Calculated properties

At the HISS level, a (010)-oriented surface of In<sub>4</sub>Au<sub>3</sub>Sb<sub>2</sub> (Immm, #71) (film 9.4 angstroms in thickness) shows a density of states within about 0.2 eV of the Fermi level of 0.306 states/eV per atom.
At the LDA level, a neutral Bi-on-In antisite (site 1 of 3) in In4Bi3 (R-3) (28-atom cell, In-rich) (remark: doubtful: it includes the strain energy of another functional's geometry) shows a formation energy of 0.07 eV.
At the r2SCAN level, Al<sub>3</sub>PtWNb (R3m, #160) shows a density of 10.13 g/cm³, a mean distance to the nearest neighbour of 2.584 Å, a mean distance from W to its 16 nearest neighbours of 2.992 Å and a mean distance from Nb to its 16 nearest neighbours of 2.991 Å.
At the HSE06+D3(BJ) level, P substituting for Te in hexagonal GaTe (P63/mmc) (1 in 16) shows a computed widest gap near the Fermi level of 0.511 eV and a computed gap between filled and empty levels of 0.000 eV. Measurements on GaTe (P63/mmc) find a smallest direct gap of 1.45 eV (film, optical transmission).
According to PBEsol+DMFT, Mo3Ni2N (P4132) has a largest lasting moment of a d shell in the paramagnet of 0.081 μB and a largest instantaneous moment of a d shell of 1.747 μB.
At the PBEsol level, Mn3Co2 (C2/m) shows a shortest distance between two atoms of 2.402 Å.
At the PBEsol level, InPO4 (I-4) (remark: doubtful) shows a hole mass (harmonic mean over directions) of 4.337 m_e.
At the HSE06 level, a neutral Zr vacancy in ScZr3N (Pm-3m) (35-atom cell) shows a density of states within about 0.4 eV of the Fermi level of 0.700 states/eV per atom.
At the r2SCAN+rVV10 level, arsenic incorporated on the selenium sublattice in CdMgSe<sub>2</sub> (P-4m2, #115) (1 of 16 replaced) shows a net spin moment of the cell of 1 μB and a largest spin moment on one atom of 0.358 μB.
At the optPBE-vdW level, a (10-10)-oriented surface of Ni<sub>2</sub>CoRu (R-3m, #166) (film 5.9 angstroms in thickness) shows a magnetic moment of 0.73 μB/atom.
According to r2SCAN+D3(BJ)-ATM+SOC, Ta<sub>6</sub>GeSe<sub>11</sub> (P31m, #157) (intermediate pair) (remark: doubtful: it includes the strain energy of another functional's geometry) has an interaction energy of the pair (negative for attraction) of 0.199 eV.
According to PBEsol, Ag3ZnAl6 (P-3m1) has a lowest optical phonon at the zone centre (negative if imaginary) of 26.57 cm⁻¹.
At the WC level, a (11-20)-oriented surface of Na<sub>2</sub>RbCs<sub>3</sub>As<sub>2</sub> (P3m1, #156) (film 13.5 angstroms in thickness) shows an electron affinity of 1.54 eV.
According to AM05, the neutral vanadium vacancy in Al<sub>2</sub>VNb (P4/mmm, #123) (32-atom simulation cell, with respect to the elemental phases) (remark: doubtful: it includes the strain energy of another functional's geometry) has a formation energy of 1.40 eV.
At the HSE06 level, a (110)-oriented surface of Al<sub>5</sub>Ni<sub>3</sub>PtIr (P4mm, #99) (film 6.2 angstroms in thickness) (remark: doubtful: the k-mesh, or the interpolation on it, may be too coarse) shows a work function of 4.93 eV.
At the HSE03 level, the (100) surface of CaCu2GaGe (Imm2) (12.0 Å film) shows a density of states within about 0.2 eV of the Fermi level of 0.249 states/eV per atom.
At the r2SCAN level, a neutral Be vacancy (12-fold site) in Be17Ta2 (R-3m) (38-atom cell, Ta-rich) shows a formation energy of 1.62 eV.
According to PBEsol, Ni<sub>5</sub>MgTe<sub>6</sub> (P-31m, #162) (remark: doubtful: the cell and its end members may not have kept one structure) has an energy of mixing from MgTe and NiTe in the P63/mmc structure of 106.1 meV/atom.
At the PET-MAD-S 1.6 (machine-learned potential) level, Rb2NaRhBr6 (P-3m1) shows a formation energy of -1.52 eV/atom.
At the r2SCAN+SOC level, Hf substituting for Nb in Y2NbIr3 (P63/mmc) (1 in 6) (remark: doubtful: it includes the strain energy of another functional's geometry) shows a substitution energy of -0.57 eV.
At the r2SCAN level, a (11-20)-oriented surface of Zn<sub>4</sub>HgSeTe<sub>4</sub> (R3m, #160) (film 6.4 angstroms in thickness) shows an ionization potential of 5.48 eV.
At the PBEsol+DMFT level, a (110)-oriented surface of Al<sub>5</sub>Ni<sub>2</sub>Co<sub>2</sub>Ir (P4mm, #99) (film 8.2 angstroms in thickness) shows a largest lasting moment of a d shell in the paramagnet of 0.388 μB, a largest instantaneous moment of a d shell of 1.426 μB and a mass enhancement of the quasiparticles of 1.422.
According to r2SCAN, the neutral antimony vacancy in LaSr<sub>2</sub>SbO<sub>6</sub> (P2<sub>1</sub>/c, #14) (cell size N<sub>atoms</sub> = 40) has a net spin moment of the cell of 5 μB and a largest spin moment on one atom of 0.759 μB.
At the HSE06 level, a neutral arsenic-on-rhodium antisite in RhZrAs (F-43m, #216) (cell size N<sub>atoms</sub> = 24) shows a computed widest gap near the Fermi level of 0.654 eV and a computed gap between filled and empty levels of 0.654 eV.
According to HSE06, a (110)-oriented surface of Rh<sub>2</sub>HfLa (P4/mmm, #123) (film 6.9 angstroms in thickness) has a computed band gap of 0.00 eV.
According to HSE06, a neutral calcium-on-gold antisite (site 1 of 3) in CuAu<sub>5</sub>Ca<sub>6</sub> (Cmmm, #65) (36-atom simulation cell, with respect to the elemental phases) (remark: doubtful: it includes the strain energy of another functional's geometry) has a formation energy of 2.20 eV.
At the HSE06 level, Mg<sub>2</sub>Hg<sub>2</sub>SSe<sub>3</sub> (Cm, #8) shows a computed band gap of 0.97 eV.
According to r2SCAN+D3(BJ)-ATM, a neutral vanadium-on-magnesium antisite (site 2 of 3) in VMg<sub>6</sub>CaO<sub>8</sub> (P4/mmm, #123) (cell size N<sub>atoms</sub> = 32) has a computed widest gap near the Fermi level of 1.063 eV and a computed gap between filled and empty levels of 1.063 eV.
According to vdW-DF3-opt1, silicon incorporated on the carbon sublattice (site 4 of 4) in Mo<sub>2</sub>Ti<sub>5</sub>C<sub>7</sub> (R-3m, #166) (14.3% Si substitution) has a density of states within about 0.4 eV of the Fermi level of 0.427 states/eV per atom.
At the HSE06 level, NbTi<sub>2</sub>B<sub>4</sub> (Immm, #71) shows a density of states within about 0.4 eV of the Fermi level of 0.216 states/eV per atom.
According to HSE06, the neutral chlorine vacancy in a sheet of LuHCl (cell size N<sub>atoms</sub> = 24) (remark: doubtful) has a work function of 3.90 eV.
According to HSE06, a (001)-oriented surface of Mg<sub>2</sub>NF (I4<sub>1</sub>/amd, #141) (film 5.0 angstroms in thickness) has an ionization potential of 4.44 eV.